Crystal & Symmetry & Case & Functional & Remark & Volume [Å³/atom] & experimental value \\
\hline
rock-salt AsIn & Fm$\bar{3}$m, No. 225 & -1% equibiaxial strain in (001) & DFT-PBEsol & - & 22.2 & unstrained AsIn (F-43m): volume 27.79 Å³/atom (diffraction) \\
AgLaSi$_{2}$ & Cmcm, No. 63 & - & DFT-PBEsol & - & 19.7 & - \\
Al$_{2}$O$_{4}$Zn spinel & - & -1.5% [111] uniaxial strain & PET-OMat-S (machine-learned potential) & - & 9.7 & unstrained Al2O4Zn (Fd-3m): volume 9.44 Å³/atom (diffraction) \\
CsRb2Na3As2 & R-3m & - & DFT-r2SCAN & - & 38.2 & - \\
Pt2CuIn & Cmmm & - & optPBE-vdW & - & 16.2 & - \\
C$_{3}$HfNbTi & I4mm, No. 107 & - & SevenNet-l3i5 (machine-learned potential) & - & 11.5 & - \\
Bi$_{2}$Se$_{3}$ & P2$_{1}$/m, No. 11 & - & DFT (LDA) & - & 29.3 & Bi2Se3 (R-3m): volume 28.38 Å³/atom (diffraction) \\
GaNbO$_{4}$ & F$\bar{4}$3m, No. 216 & - & MS-B86bl & - & 25.2 & GaNbO4 (C2): volume 12.59 Å³/atom (diffraction) \\
CuTa$_{2}$W$_{2}$ & I4/mmm, No. 139 & - & DFT-r2SCAN & - & 15.9 & - \\
ordered Sn$_{0.5}$Ge$_{0.5}$O$_{2}$ & I$\bar{4}$m2, No. 119 & pressure: 15 GPa & rigid-ion Morse (force field) & - & 10.9 & - \\
MoSe$_{4}$Zr & P$\bar{6}$m2, No. 187 & - & BEEF-vdW & - & 24.9 & - \\
ThSi2-type YSi2 & I41/amd & +1.5% biaxial strain in the (001) plane & r2SCAN-L & - & 19.2 & unstrained YSi2 (P6/mmm): volume 17.71 Å³/atom (diffraction) \\
Sr2Sb & I4/mmm & - & DFT-r2SCAN & - & 37.9 & volume 36.29 Å³/atom (diffraction) \\
Ag2ZnZrTe4 & I-4 & - & DFT-PBEsol & - & 31.0 & - \\
K2MnCl4Br2 & I4/mmm & +1.2% biaxial strain in the (001) plane & DFT-HSE06 & - & 28.7 & - \\
AgIn2PSe2 & I-4m2 & -0.5% biaxial strain in the (001) plane & DFT-r2SCAN & - & 27.2 & - \\
CS$_{2}$ & Cmce, No. 64 & pressure: 1.5 GPa & DFT (LDA) & - & 18.9 & - \\
Sb$_{2}$Sc$_{3}$ & R$\bar{3}$m, No. 166 & - & PET-OMAD-S (machine-learned potential) & - & 24.7 & - \\
As$_{2}$CaMn$_{2}$ & P$\bar{3}$m1, No. 164 & - & DFT-r2SCAN & not the ground state & 22.5 & - \\
BaGaPt & P$\bar{6}$m2, No. 187 & - & BLYP & - & 28.8 & - \\
ordered Cd$_{0.5}$Mg$_{0.5}$Se$_{0.25}$Te$_{0.75}$ & R3m, No. 160 & - & PET-OMAD-S (machine-learned potential) & - & 32.2 & - \\
HfO$_{4}$Zn$_{2}$ & C2/m, No. 12 & +1% equibiaxial strain in (010) & r2SCAN+D3(BJ)-ATM & - & 12.7 & - \\
Cd$_{2}$MgS$_{6}$Zn$_{3}$ & P3m1, No. 156 & - & B3LYP & - & 23.1 & - \\
InGaB2N4 & Amm2 & +1.2% uniaxial strain along [010] & PET-OMat-S+D3(BJ) (machine-learned potential) & - & 9.3 & - \\